DFT results

Q: What does DFT-PBE give for Nb2VRe3Ge3 in Ima2?
A: The unit-cell parameter a is 7.097 Å, the lattice constant b is 11.62 Å and the c is 6.821 Å.

Task: estimate the DFT-PBEsol result for O8Si3Ti in C2/m.
Answer: static εr 26.0

Task: estimate the DFT-PBE result for monoclinic HfO2 in P21/c.
Answer: V/N 11.7 Å3/atom
Experiment gives it a volume of 11.53 Å³/atom (diffraction).

Q: What does DFT-PBE give for Cr5Te8 in P-3m1 (external pressure of 1 GPa)?
A: The ΔV/V is -3.654 %.

Task: estimate the PBE+D3(BJ) result for Mo2S3Se in Pmn21 (+3% biaxial strain in the (010) plane, other dimensions held).
Answer: strain energy per atom 24.62 meV per atom and mean in-plane stress σ∥ (positive = tensile) 7.163 GPa

Task: estimate the optB88-vdW result for an isolated sheet of SSeSn (remark: doubtful).
Answer: IP 6.41 eV

Task: estimate the PBE+D3(BJ) result for aluminum antimonide in F-43m (-1.6% uniaxial strain parallel to [110]) (remark: without LO-TO splitting).
Answer: ω_max(Γ) 321 1/cm
In the lab, unstrained AlSb (F-43m) shows a highest zone-centre phonon of 319 cm⁻¹ (infrared reststrahlen reflectivity).

Task: estimate the DFT-PBE result for Hf2Zr2S3Se5 in P3m1 (+3% biaxial strain in the (0001) plane).
Answer: average electron effective mass 0.55 m_0

Q: What does B3LYP+D3(BJ)-ATM give for Hf2O7Sm2 in Fd-3m?
A: The largest local magnetic moment (spin contribution) is 4.908 Bohr magnetons.

Task: estimate the LAK result for Co8NbTa3 in R3m (FM).
Answer: calculated energy gap 0.00 eV

Task: estimate the DFT-r2SCAN result for Ta3NbN4 in C2 (+2.25% shear strain between [010] and [100]).
Answer: calculated smallest valence-to-conduction band gap at the same k-point 0.922 eV

Task: estimate the DFT-r2SCAN result for Cd2SSe2Zn in Cm ((100) in-plane biaxial strain of +1%).
Answer: calculated energy gap 1.27 eV